Calculated properties

SrSe3 (Pc) was studied in DFT-HSE06, where its calculated VBM–CBM gap equals 1.4 eV. Within DFT-r2SCAN, InCaGe (No. 156) is found to have a formation energy from the elements of -0.5 eV atom⁻¹. Pt₂Nb (No. 63) was studied in PBEsol+DMFT, where its maximum PM-phase persistent d-shell moment equals 0.117 Bohr magnetons, its maximum equal-time d-shell moment equals 1.690 Bohr magnetons and its QP mass enhancement equals 1.064. epsilon-indium(III) sulfide (shear strain of +4.5% between the [0001] and [11̄00] directions) was studied in DFT-HSE06 (remark: without LO-TO splitting), where its highest optical phonon frequency at Γ equals 355 cm-1. When unstrained In2S3 (beta, I41/amd) is measured, the highest zone-centre phonon is 368 cm⁻¹ (300 K, Raman). Al₂In₂As₃Sb (No. 38) was studied in DFT (LDA), where its formation energy from the elements equals -0.3 eV atom⁻¹. Hf2Ti3ZrN6 (P-3m1) was studied in BEEF-vdW, where its volume equals 11 Å^3/atom. Within DFT-HSE06, AlGd₃C (No. 221) (under biaxial strain of -1.2% in the (001) plane) is found to have a calculated VBM–CBM gap of 0.0 eV. PtSnTiSe₆ (No. 156) ((0001)-plane biaxial strain: +3.6%, cell clamped out of plane) was studied in rev-vdW-DF2, where its DOS within ~0.2 eV of EF equals 0.308 states/eV per atom, its energy relative to the unstrained structure equals 27.59 meV/atom and its avg. in-plane stress (+ = tension) equals 4.761 GPa. CdLi₂SiSe₄ (No. 82) was studied in DFT-r2SCAN, where its formation energy from the elements equals -1.0 eV atom⁻¹. SnPt3S4Se2Te2 (P1) was studied in rVV10, where its bulk modulus K equals 46 GPa. La3Fe6Si2Ge (C2/m) was studied in DFT-PBEsol (remark: doubtful: it relaxed to a cell whose proportions differ from the given one's by over 8%), where its formation energy from the elements equals -0.3 eV atom⁻¹. Within DFT-HSE06, CaSe₂ (No. 140) is found to have a calculated VBM–CBM gap of 1.3 eV. Within GFN1-xTB (tight binding), Ga₄In₃P₇ (No. 160) is found to have a volume of 24 Å^3/atom. Ga₂CuAgO₄ (No. 187) was studied in DFT-r2SCAN (remark: without LO-TO splitting), where its highest optical phonon frequency at Γ equals 741 cm-1. Within LDA+U, SnHf₂SiO₈ (No. 35) is found to have a hole conductivity effective mass (directional harmonic mean) of 1.893 mₑ. Within vdW-DF3-opt2, AgIrRu₂ (No. 47) is found to have a volume of 15 Å^3/atom. GaAgSi₅ (No. 123) was studied in DFT-PBEsol, where its lowest optical phonon frequency at Γ (imaginary shown as negative) equals -157.0 cm-1. Within DD-r2SCANH, Be2SSe (P-4m2) (at 1.5 GPa) is found to have a calculated smallest direct gap of 4.144 eV. Cr₂Mo₆Sc₃Zr (No. 160) was studied in MACE-MPA-0 (machine-learned potential), where its isotropic shear modulus μ (Hill approximation) equals 59.09 GPa, its Hill Young's modulus EH equals 156.1 GPa, its single-crystal elastic constant C11 equals 244.4 GPa, its single-crystal elastic constant C12 equals 118.0 GPa, its single-crystal elastic constant C13 equals 92.83 GPa and its single-crystal elastic constant C33 equals 214.9 GPa. Within DD-r2SCANH, ordered Ge₀.₅Si₀.₅O₂ (No. 9) is found to have a calculated smallest direct gap of 9.416 eV. Within DFT-PBEsol, Co₂Si₃ (No. 164) is found to have a DOS within ~0.2 eV of EF of 0.305 states/eV per atom, a polarization-averaged intraband plasma energy of 3.085 eV, an ab-plane unscreened plasma frequency of 3.143 eV, an intraband plasma frequency ωp (E ∥ c) of 2.965 eV, a ρ × λ (directional average) of 22.26 10⁻¹⁶ Ω m² and a resistivity–mean free path product in the basal plane of 22.75 10⁻¹⁶ Ω m². Within DFT-PBEsol, GaAl3N4 (Cm) (-1.5% biaxial strain in the (001) plane) is found to have a volume of 10 Å^3/atom. YAg2Zn2 (I4/mmm) (-2.4% biaxial strain in the (110) plane) was studied in DFT-r2SCAN (remark: without LO-TO splitting), where its highest optical phonon frequency at Γ equals 249 cm-1. Within DFT-PBEsol, BaTiF₆ (barium hexafluorotitanate) (No. 166) is found to have a static dielectric constant ε0 of 13. Ta₃HfCN₃ (No. 38) was studied in DFT-PBEsol, where its DOS within ~0.2 eV of EF equals 0.311 states/eV per atom, its isotropic shear modulus μ (Hill approximation) equals 171.2 GPa, its Hill Young's modulus EH equals 436.0 GPa, its Poisson's ratio (Hill) equals 0.274, its polycrystalline longitudinal elastic wave velocity vl equals 6.087 km s⁻¹ and its transverse elastic wave velocity in the polycrystal equals 3.397 km s⁻¹. Within rVV10, BiSb₃S₄Te₂ (No. 8) (+2% strain along [010], no Poisson relaxation) (remark: without LO-TO splitting) is found to have a highest optical phonon frequency at Γ of 234 cm-1. Within r2SCANh, GaPSSe₃ (No. 1) (keeping the AlPSSe₃ lattice) is found to have a calculated VBM–CBM gap of 2.6 eV. Ag₂AuY₃ (No. 164) was studied in PET-OMAD-S (machine-learned potential) (remark: without LO-TO splitting), where its highest optical phonon frequency at Γ equals 148 cm-1. Mo₅Ta (No. 10) (-1% [100] uniaxial strain) was studied in DFT-r2SCAN, where its lowest optical phonon frequency at Γ (imaginary shown as negative) equals 158.5 cm-1. Within rMS-RPBEl, AlNaSe₂O₈ (No. 12) is found to have a volume of 14 Å^3/atom. Within DFT-PBEsol, Zn₄O₃S (No. 121) is found to have a volume of 13 Å^3/atom. Within AM05, ZnMg₅S₂Te₄ (No. 156) ((0001)-plane biaxial strain: +2.4%, cell clamped out of plane) is found to have an energy relative to the unstrained structure of 9.564 meV/atom and an avg. in-plane stress (+ = tension) of 2.056 GPa.